Computed values

[r²SCAN+D3(BJ)-ATM] orthorhombic Ag2GeS2Se (space group Cmc2_1): cell volume per atom = 23.2 Å3/atom
[LAK] Heusler Pd2SnY: cell volume per atom = 20.5 Å3/atom; vs experimental value: volume 18.81 Å³/atom (diffraction)
[MS2] tetragonal BaIr2Sb2 (space group I4/mmm): cell volume per atom = 24.2 Å3/atom
[CHGNet 0.3.0 (machine-learned potential)] 4H-SZn (space group P6_3mc), external pressure of 5 GPa: cell volume per atom = 19.2 Å3/atom; vs experimental value: SZn (4-layer polytype, P63mc) at ambient pressure: volume 19.81 Å³/atom (diffraction)
[DFT (r2SCAN)] monoclinic Ag2Au2SSe (space group Pm): cell volume per atom = 24.0 Å3/atom
[DFT (r2SCAN)] rhombohedral Br6KNaPb2 (space group R3), +1.6% uniaxial deformation along [1-100]: cell volume per atom = 36.2 Å3/atom
[DFT-PBEsol] trigonal AsSbZn (space group P3m1): cell volume per atom = 21.0 Å3/atom
[DFT (r2SCAN)] orthorhombic Ni4Si3SnY2 (space group Amm2): cell volume per atom = 15.9 Å3/atom
[hybrid DFT (HSE06)] orthorhombic Cd3O5Sr2 (space group Immm): cell volume per atom = 15.3 Å3/atom
[rev-vdW-DF2] HgCd3STe3 (space group R3m): cell volume per atom = 33.8 Å3/atom
[DFT-PBEsol] triclinic NiPtV10 (space group P-1): cell volume per atom = 12.8 Å3/atom
[hybrid DFT (HSE06)] AlVO4 (space group C2/m): cell volume per atom = 10.9 Å3/atom
[hybrid DFT (HSE06)] cubic CaIn2O4 (space group Fd-3m), -1.2% isotropic strain within the (001) plane: cell volume per atom = 14.1 Å3/atom
[PBEsol+D3] monoclinic HLaS2 (space group P2_1/m), -3% uniaxial deformation along [100]: cell volume per atom = 20.9 Å3/atom
[DFT (r2SCAN)] rhombohedral Ge3Se4Sn2Te (space group R3m): cell volume per atom = 26.3 Å3/atom
[MACE-MPA-0 (machine-learned potential)] TaVNbRu (space group P4mm): cell volume per atom = 16.0 Å3/atom
[r²SCAN+D3(BJ)] triclinic GePd2S8Si (space group P-1): cell volume per atom = 18.8 Å3/atom
[CHGNet 0.3.0 (machine-learned potential)] rhombohedral Pb3Se4Sn (space group R-3m), -1% isotropic strain within the (0001) plane: cell volume per atom = 29.4 Å3/atom
[MACE-MPA-0 (machine-learned potential)] TiNb3Mo2C3 (space group P3m1): cell volume per atom = 13.2 Å3/atom
[DFT (r2SCAN)] tetragonal CdSe4SiTl2 (space group I-42m): cell volume per atom = 27.5 Å3/atom
[hybrid DFT (HSE06)] Au4Ag2ZnCd (space group I4/mmm): cell volume per atom = 17.5 Å3/atom
[r²SCAN+D3(BJ)+SOC] famatinite (Cu3S4Sb), -2% uniaxial deformation along [100]: cell volume per atom = 18.9 Å3/atom; vs experimental value: unstrained Cu3S4Sb (I-42m): volume 19.49 Å³/atom (diffraction)
[r²SCAN+SOC] trigonal HgS2Sn (space group P3m1) (remark: doubtful: it relaxed to a cell whose proportions differ from the given one's by over 8%): cell volume per atom = 27.9 Å3/atom
[BEEF-vdW] orthorhombic AlBN2 (space group Pmn2_1), -1.5% isotropic strain within the (001) plane: cell volume per atom = 8.0 Å3/atom
[DFT (r2SCAN)] monoclinic AsGe2P3Zn2 (space group C2): cell volume per atom = 20.5 Å3/atom
[rVV10] 1T-SnSe2 (space group P-3m1): cell volume per atom = 27.0 Å3/atom; vs experimental value: volume 25.74 Å³/atom (diffraction)
[EAM (force field)] tetragonal AgTa2 (space group P4/nmm) (remark: doubtful: it relaxed to a cell whose proportions differ from the given one's by over 8%): cell volume per atom = 18.2 Å3/atom
[WC] LiRhS2 (space group P-3m1): cell volume per atom = 15.6 Å3/atom
[MACE-MPA-0 (machine-learned potential)] BeZnSeTe (space group R3m), +4.5% uniaxial strain along [1-100]: cell volume per atom = 23.8 Å3/atom
[DFT-PBEsol] hexagonal LiO (space group P-6m2), external pressure of 12 GPa: cell volume per atom = 7.3 Å3/atom; vs experimental value: LiO (P63/mmc) at ambient pressure: volume 8.47 Å³/atom (diffraction)
[PET-MAD-S 1.6 (machine-learned potential)] rhombohedral AlCdSbSe (space group R3m): cell volume per atom = 29.1 Å3/atom
[DFT (LDA)] tetragonal As2Cd (space group I4_122): cell volume per atom = 24.1 Å3/atom